monoclinic Sc6AsPS4 (C2/m, No. 12); r²SCAN+SOC; mean atomic volume: 18.4 A^3/atom
3R-AlAgO2, +1% (0001) biaxial strain; GGA-PBEsol; mean atomic volume: 11.1 A^3/atom [experimental value: unstrained AlAgO2 (P63/mmc): volume 11.09 Å³/atom (diffraction)]